Calculations on tetragonal La2NbAsO8 in I-4m2, #119 (+2% biaxial strain parallel to (100)) with BEEF-vdW yield a calculated lowest direct bandgap of 4.014 eV.
With PBEsol, we obtain for ScGaAlN3 in P3m1 (-1.5% biaxial strain in the (0001) plane) an average volume per atom of 9.4 Å^3/atom.
Calculations on MnFe2Al in Fm-3m with HSE06 (remark: not the ground state; doubtful) yield a ΔHf of 0.12 eV/atom.
Calculations on trigonal HfHgTe2 in P3m1, #156 with PBEsol (remark: without LO-TO splitting) yield a highest phonon wavenumber at q = 0 (without LO–TO splitting) of 184 cm-1.
Calculations on Hg7S2Se2Te3 in C2/m with PBEsol (remark: without LO-TO splitting) yield a highest phonon wavenumber at q = 0 (without LO–TO splitting) of 189 cm-1.
With PBEsol, we obtain for KPSSe2 in Immm an average volume per atom of 27.6 Å^3/atom.
Calculations on tetragonal AlGa2PAs2 in I-4m2, #119 with PBEsol yield an elastic stiffness constant C13 of 54.29 GPa, an elastic stiffness constant C33 of 117.2 GPa, an elastic stiffness constant C44 of 56.35 GPa, a polycrystalline Poisson's ratio ν (Hill average) of 0.252, a Vickers hardness (empirical model) of 6.731 GPa and a longitudinal wave velocity of the polycrystalline aggregate of 5.529 km/s.
With HSE06, we obtain for trigonal LaPt2PdSi2 in P-3m1, #164 an average DOS within approximately ±0.2 eV of the Fermi level of 0.356 states/eV per atom.
Calculations on tetragonal CaCdO2 in P4/mmm, #123 with vdW-DF-cx (remark: without LO-TO splitting) yield a highest phonon wavenumber at q = 0 (without LO–TO splitting) of 398 cm-1.
With PBEsol, we obtain for Cs2AcLaTeS3 in Pm a B0 of 33 GPa.
With SCAN0, we obtain for orthorhombic YSc2InN4 in Pmm2, #25 (-2% biaxial strain parallel to (010)) a calculated lowest direct bandgap of 2.870 eV.
Calculations on Sn2Pt2S4TeSe3 in Cm with rVV10 (remark: doubtful: the gap is so narrow that the bands may be inverted) yield a directional harmonic mean hole mass ⟨1/mh*⟩⁻¹ of 0.213 m₀.
Calculations on Tl2HgSiSe4 in I-42m with LDA (remark: without LO-TO splitting) yield a highest phonon wavenumber at q = 0 (without LO–TO splitting) of 389 cm-1.
Calculations on trigonal TaNbV2C2 in P3m1, #156 with PBEsol yield a lowest zone-centre optic mode frequency (negative when imaginary) of 72.11 cm-1, a phonon-induced electrical resistivity parallel to the basal plane at 300 K of 34.99 μΩ cm, a 300 K lattice-scattering resistivity along c of 31.97 μΩ cm, a total EPC strength λ of 0.177 and an electron mean free path at 300 K of 8.886 nm.
Calculations on orthorhombic Y4Se3O4 in Amm2, #38 (cell parameters taken from La4Se3O4) with HSE06 (remark: doubtful: the k-mesh, or the interpolation on it, may be too coarse) yield a calculated lowest direct bandgap of 1.375 eV.
With HSE06, we obtain for trigonal LaHfNbO6 in P-31c, #163 a calculated lowest direct bandgap of 5.411 eV.
With r2SCAN+rVV10, we obtain for trigonal Ge3S4Te2 in P3m1, #156 a ΔHf of -0.16 eV/atom.
Calculations on tetragonal BaMg2As2 in I4/mmm, #139 with r2SCAN yield a B0 of 45 GPa.
With r2SCAN, we obtain for Zn3Ta2O8 in Cmce an average volume per atom of 12.1 Å^3/atom. Experimentally, Zn3Ta2O8 (C2/c) has a volume of 12.26 Å³/atom (diffraction).
Calculations on hexagonal BaCaOSe in P6_3mc, #186 with HSE06 yield a ΔHf of -2.39 eV/atom.
Calculations on rhombohedral MgTe in R3m, #160 with r2SCAN+D4 yield a low-frequency dielectric constant of 7.2. Experimentally, MgTe (β, wurtzite, P63mc) has a static permittivity of 6.1.
Calculations on YSc2Ga2N5 in I4/mmm with SOGGA11 yield an average volume per atom of 11.5 Å^3/atom.
With HSE06, we obtain for LaLuCu2O2Te2 in P4mm a calculated VBM–CBM gap of 1.94 eV.
With PBEsol, we obtain for cubic CsLiSeO4 in F-43m, #216 (remark: doubtful) a directional harmonic mean hole mass ⟨1/mh*⟩⁻¹ of 2.726 m₀.